{"compound": "AuPdZr4", "space_group": "I422", "system": "lattice parameters set to Zr4PdCu values", "method": "EAM (force field)", "remark": "without LO-TO splitting", "top zone-centre optical mode [1/cm]": 251}
{"compound": "SrGe2Cl6", "space_group": "C2/m", "method": "rVV10", "remark": "without LO-TO splitting", "top zone-centre optical mode [1/cm]": 229}
{"compound": "MoHf2", "space_group": "I4/mmm", "method": "r2SCAN", "remark": "without LO-TO splitting", "top zone-centre optical mode [1/cm]": 156}
{"compound": "Ti2Ir", "space_group": "I4/mcm", "system": "on the lattice of Zr2Ir", "method": "r2SCAN", "remark": "without LO-TO splitting", "top zone-centre optical mode [1/cm]": 227}
{"compound": "ordered NbW0.5Mo0.5", "space_group": "Pmmm", "method": "LDA", "remark": "without LO-TO splitting", "top zone-centre optical mode [1/cm]": 280}
{"compound": "Co4Mn3Ge2", "space_group": "P-3m1", "method": "PBEsol", "remark": "without LO-TO splitting", "top zone-centre optical mode [1/cm]": 286}
{"compound": "SnIn2CaO6", "space_group": "R3", "system": "P = 12 GPa", "method": "HISS", "remark": "without LO-TO splitting", "top zone-centre optical mode [1/cm]": 716}
{"compound": "zinc-blende boron nitride", "system": "under uniaxial strain of +3.6% in the [001] direction", "measured": "unstrained BN (zinc blende, F-43m): highest zone-centre phonon = 1055 cm⁻¹ (UV Raman)", "method": "PBEsol", "remark": "without LO-TO splitting", "top zone-centre optical mode [1/cm]": 1026}
{"compound": "MgSr2Ba", "space_group": "Fm-3m", "method": "PBEsol", "remark": "without LO-TO splitting", "top zone-centre optical mode [1/cm]": 120}
{"compound": "Rh4Pt3Ir", "space_group": "R-3m", "system": "P = 4.5 GPa", "method": "HSE06", "remark": "without LO-TO splitting", "top zone-centre optical mode [1/cm]": 248}
{"compound": "Bi5SbWO12", "space_group": "P1", "system": "(010) in-plane biaxial strain of +1.5%", "method": "r2SCAN", "remark": "without LO-TO splitting", "top zone-centre optical mode [1/cm]": 831}
{"compound": "burnt lime (CaO)", "space_group": "P6_3/mmc", "measured": "CaO (Fm-3m): highest zone-centre phonon = 311 cm⁻¹", "method": "PBEsol", "remark": "without LO-TO splitting", "top zone-centre optical mode [1/cm]": 522}
{"compound": "Mn7Co", "space_group": "Fm-3m", "system": "lattice parameters set to CoNi7 values", "method": "PET-OMat-S (machine-learned potential)", "remark": "without LO-TO splitting", "top zone-centre optical mode [1/cm]": 283}
{"compound": "Zr2Au2GaAl", "space_group": "P-6m2", "method": "MACE-MPA-0 (machine-learned potential)", "remark": "without LO-TO splitting", "top zone-centre optical mode [1/cm]": 305}
{"compound": "KNaTl2O2", "space_group": "Cm", "method": "MACE-MPA-0 (machine-learned potential)", "remark": "without LO-TO splitting", "top zone-centre optical mode [1/cm]": 337}
{"compound": "TiV2SiC4", "space_group": "P3m1", "method": "PET-OMAD-S (machine-learned potential)", "remark": "without LO-TO splitting", "top zone-centre optical mode [1/cm]": 745}